| Compound | Symmetry | System | Method | Remark | ω_max(Γ) [1/cm] | observed |
|---|---|---|---|---|---|---|
| AlRh6Zr | P4/mmm, tetragonal | - | SevenNet-0 (machine-learned potential) | without LO-TO splitting | 206 | - |
| CoTi2Sb | P21/m, monoclinic | - | HSE | without LO-TO splitting | 290 | - |
| GaAlPSb | P2/m | - | GGA-PBEsol | without LO-TO splitting | 402 | - |
| CO2 | P42/mnm, tetragonal | 3 GPa | rVV10 | without LO-TO splitting | 2282 | CO2 (alpha-CO2 (cubic), Pa-3): highest zone-centre phonon = 2344 cm⁻¹ (film, 65 K, infrared transmission spectroscopy) |
| VZrSb | I4/mmm, tetragonal | - | HSE | without LO-TO splitting | 295 | - |
| PbGe3 | P-4m2, tetragonal | - | LDA | without LO-TO splitting | 248 | - |
| Re7V | P4/mmm, tetragonal | - | PET-OMat-S (machine-learned potential) | without LO-TO splitting | 234 | - |
| CaSi2 | P4332, cubic | at the lattice parameters of SrSi2 | r²SCAN | without LO-TO splitting | 398 | unstrained CaSi2 (layered Zintl phase, R-3m): highest zone-centre phonon = 415 cm⁻¹ (powder, Raman spectroscopy) |
| Cu4Pd3Rh | I4/mmm, tetragonal | - | r²SCAN | without LO-TO splitting | 227 | - |
| Cd3SnZnTe5 | R3m | - | PET-OMat-S (machine-learned potential) | without LO-TO splitting | 137 | - |
| CsZn2I5 | C2 | - | HSE12+SOC | without LO-TO splitting | 206 | - |
| CdZn2SeTe2 | P3m1 | - | r²SCAN | without LO-TO splitting | 195 | - |
| Pd6CoNi2Sn3 | C2/m | - | MACE-MPA-0 (machine-learned potential) | without LO-TO splitting | 210 | - |
| MnRbS2 | I-4m2, tetragonal | - | LDA | not the ground state; doubtful; without LO-TO splitting | 464 | - |
| Ba3SrSi2O8 | Amm2 | - | MACE-MPA-0 (machine-learned potential) | without LO-TO splitting | 645 | - |
| Nb7Mo3 | C2/m, monoclinic | - | SevenNet-l3i5 (machine-learned potential) | without LO-TO splitting | 240 | - |
| LaYNa2O4 | P2/m, monoclinic | - | MACE-MPA-0 (machine-learned potential) | without LO-TO splitting | 469 | - |
| MgAl2Te4 | Ama2 | - | MACE-MPA-0 (machine-learned potential) | without LO-TO splitting | 322 | - |
| YInCu2O2Se2 | P4mm | - | MACE-MPA-0 (machine-learned potential) | without LO-TO splitting | 472 | - |
| NiAg7 | C2/m, monoclinic | - | EAM (force field) | without LO-TO splitting | 190 | - |
| GaKGeO4 | I-4, tetragonal | - | GGA-PBEsol | without LO-TO splitting | 842 | - |
| Al3Ga2PAs4 | Imm2, orthorhombic | - | GFN1-xTB (tight binding) | without LO-TO splitting | 384 | - |
| CS2 | Cmce, orthorhombic | 2 GPa | HSE06+D3 | without LO-TO splitting | 1597 | CS2 (Cmce) at ambient pressure: highest zone-centre phonon = 1530 cm⁻¹ (ATR infrared) |
| Gd2NBi | P4/nmm | - | SevenNet-l3i5 (machine-learned potential) | without LO-TO splitting | 484 | - |